When substitutional Hf on the Zr site in ZrTaV2Ge2 (P4mm, No. 99) (sublattice concentration 1/4) is calculated with PBEsol, the average DOS within approximately ±0.4 eV of the Fermi level is 0.496 states/eV per atom.
We ran HLE17 on a neutral Pd vacancy in SrCa2Pd2 (P4/mbm) (30-atom cell) and found that its average DOS within approximately ±0.4 eV of the Fermi level is 0.513 states/eV per atom.
We ran PBEsol on the (100) surface of Sr2Ti2AsSbOF2 (I4mm) (6.1 Å film) and found that its work function φ is 3.1 eV.
When a neutral Cu vacancy in HfCu2Al (P63/mmc) (32-atom cell) is calculated with r²SCAN, the average DOS within approximately ±0.4 eV of the Fermi level is 0.375 states/eV per atom.
We ran rMS-RPBEl on a neutral Nb monovacancy in Nb2GaC (R-3m, No. 166) (supercell size: 28 atoms) and found that its average DOS within approximately ±0.4 eV of the Fermi level is 0.412 states/eV per atom.
We ran PBEsol on a film, in (11-20) orientation, of Co3Cu (film thickness ~7 Å, {110}-oriented with respect to the parent cubic axes) and found that its average DOS within approximately ±0.2 eV of the Fermi level is 1.026 states/eV per atom, its spin polarization near E_F is -67.70 % and its largest atomic spin magnetic moment is 1.855 μ_B.
When K2NbCl2Br4 (C2/m, No. 12) is calculated with SCAN+rVV10, the average DOS within approximately ±0.2 eV of the Fermi level is 1.030 states/eV per atom.
We ran r²SCAN on Se substituting for F in a sheet of UO2F2 (1 in 14) (remark: doubtful: the result may have an error that comes from the set-up or the analysis) and found that its IP is 8.0 eV.
We ran optPBE-vdW on a neutral Ta-on-Ni antisite in TaNi3 (Pm-3n) (32-atom cell, Ni-rich) (remark: doubtful: it includes the strain energy of another functional's geometry) and found that its E_form is 2.9 eV.
We ran PBEsol on a (110) slab of La5PSe4 (I4/mmm, No. 139) (film thickness 9.0 Å) and found that its average DOS within approximately ±0.2 eV of the Fermi level is 0.453 states/eV per atom.
We ran PBEsol0 on rock-salt GaN and found that its calculated widest gap in the density of states around E_F is 2.509 eV and its calculated energy of the lowest unoccupied state relative to the highest occupied state is 2.509 eV. Measurements on GaN (2H, P63mc) find a band gap of 3.39 eV (300 K).
When substitutional B on the C site in Hf4GeC2P (P-6m2, No. 187) (sublattice concentration 1/8) is calculated with r²SCAN+SOC (remark: doubtful: it includes the strain energy of another functional's geometry), the substitution energy is 0.9 eV.
When a (101) slab of Hf4Ru5Sn (P4/mmm, No. 123) (film thickness 9.5 Å) is calculated with PBEsol, the average DOS within approximately ±0.2 eV of the Fermi level is 0.510 states/eV per atom.
We ran MACE-MPA-0 (machine-learned potential) on Ga7Te10 (R32, No. 155) and found that its formation enthalpy is -0.4 eV atom⁻¹. In the lab, Ga7Te10 (R32) shows a formation enthalpy of -958 kJ/mol (relying on a tabulated enthalpy of Ga₂Te₃, at 298 K, by the electromotive force method).
When substitutional Au on the Ru site (8-fold site) in NbRu2RhAl2 (P4mm, No. 99) (sublattice concentration 1/8) is calculated with PBEsol, the average DOS within approximately ±0.4 eV of the Fermi level is 0.489 states/eV per atom.
When YScCSe (R3m, No. 160) is calculated with PBEsol, the softest optical mode frequency at q = 0 (negative if unstable) is 137.5 cm^-1.
We ran WC on Ag8Cu (C2/m, No. 12) and found that its average DOS within approximately ±0.2 eV of the Fermi level is 0.259 states/eV per atom.
We ran r²SCAN on Sr5AgZn4 (P4/mmm, No. 123) and found that its unit-cell parameter a is 3.851 Å, its c lattice constant is 19.78 Å, its crystal density is 4.570 g/cm3, its mean distance to the closest neighbouring atom is 3.362 Å and its smallest interatomic separation is 3.358 Å.
We ran HSE06 on a (10-10) slab of Mg3Y3Zn2Al (P-62m, No. 189) (film thickness 19.7 Å) (remark: doubtful: it includes the strain energy of another functional's geometry) and found that its E_surf is 1.3 J/m2.
When MgRh4In3 (I4/mmm, No. 139) is calculated with r²SCAN+SOC, the average DOS within approximately ±0.4 eV of the Fermi level is 0.237 states/eV per atom.
When a (10-10) slab of TaMoFe4 (P-3m1, No. 164) (film thickness 8.1 Å) is calculated with PBEsol, the average DOS within approximately ±0.2 eV of the Fermi level is 1.389 states/eV per atom, the spin polarization near E_F is -9.37 % and the largest atomic spin magnetic moment is 2.225 μ_B.
When substitutional Cd on the In site in Ti4InN (P21/m, No. 11) (sublattice concentration 1/4) is calculated with r²SCAN+rVV10+SOC, the average DOS within approximately ±0.4 eV of the Fermi level is 0.824 states/eV per atom.
When VW3O8 (Immm, No. 71) is calculated with r²SCAN-L, the average DOS within approximately ±0.4 eV of the Fermi level is 0.359 states/eV per atom, the spin polarization near E_F is -12.09 % and the largest atomic spin magnetic moment is 1.655 μ_B.
We ran PBEsol on Au2Ni3Sn2 (R-3m) and found that its formation enthalpy is -0.1 eV atom⁻¹.